DFT results

AgCuIn (I4mm) / DFT (r2SCAN) (remark: doubtful: it relaxed to a cell whose proportions differ from the given one's by over 8%) / formation energy per atom 0.05 eV/atom
VTaMoRu (P4mm) / DFT (r2SCAN) / formation energy per atom -0.31 eV/atom
LiS2Y (P3m1, no. 156) / DFT (PBEsol) / formation energy per atom -1.89 eV/atom
InLa2Si (Amm2, no. 38) / DFT (r2SCAN) / formation energy per atom -0.69 eV/atom
Fe3Cu3Sb2As (P-6) / MS0 (remark: not the ground state; doubtful: it includes the strain energy of another functional's geometry) / formation energy per atom 0.13 eV/atom
MoW2AlN4 (P3m1) / DFT (r2SCAN) / formation energy per atom -0.48 eV/atom
AgBa2LuO4 (P4/mmm, no. 123) / DFT (PBEsol) / formation energy per atom -2.51 eV/atom
BaK2O7Ta2 (I4/mmm, no. 139) / DFT (LDA) (remark: doubtful: it includes the strain energy of another functional's geometry) / formation energy per atom -3.11 eV/atom
As2CaLaNi2 (P-3m1, no. 164) / MS1 (remark: doubtful: it includes the strain energy of another functional's geometry) / formation energy per atom -0.95 eV/atom
ZrSi4C5 (P3m1) / SevenNet-0 (machine-learned potential) / formation energy per atom -0.18 eV/atom
NiPd5Ti2 (I4/mmm, no. 139) / DFT (PBEsol) / formation energy per atom -0.62 eV/atom
SrPb2Te3 (P-3m1) / DFT (r2SCAN) / formation energy per atom -1.00 eV/atom
IN3Sr (P21/m, no. 11) / BEEF-vdW / formation energy per atom -0.67 eV/atom
NOP (P32, no. 145) / r2SCAN+D4 / formation energy per atom -1.31 eV/atom [lab value: NOP (alloy, I-42d): formation enthalpy -371.7 kJ/mol (298 K, high-temperature solution calorimetry in sodium molybdate melt)]
IrNb6Pt (Pm-3, no. 200) / DFT (PBEsol) / formation energy per atom -0.43 eV/atom
AlFeO6Sr2 (Fm-3m, no. 225) / DFT (PBEsol) (remark: not the ground state) / formation energy per atom -2.46 eV/atom
I2Mg2S3Sb2Se (Cm, no. 8) / DFT (PBEsol) / formation energy per atom -0.82 eV/atom
SnHg4Se2Te3 (R3m) / PET-OMAD-S (machine-learned potential) / formation energy per atom -0.13 eV/atom
Ag3As2O8Sc (C2/m, no. 12) / DFT (PBEsol) / formation energy per atom -1.32 eV/atom
Ta2AuAl (I4/mmm) / DFT (PBEsol) / formation energy per atom -0.25 eV/atom
Ca6ZrS8 (Fm-3m) / DFT (r2SCAN) / formation energy per atom -2.36 eV/atom
BaLaSr2 (P4/mmm, no. 123) / MS1 / formation energy per atom 0.13 eV/atom
InAsO4 (Cmmm) / RPA@r2SCAN / formation energy per atom -1.53 eV/atom [lab value: InAsO4 (phase not stated): formation enthalpy -233.8 kcal/mol (298 K)]
Ga3P2Sb (Cm, no. 8) / mBEEF (remark: doubtful: it includes the strain energy of another functional's geometry) / formation energy per atom -0.31 eV/atom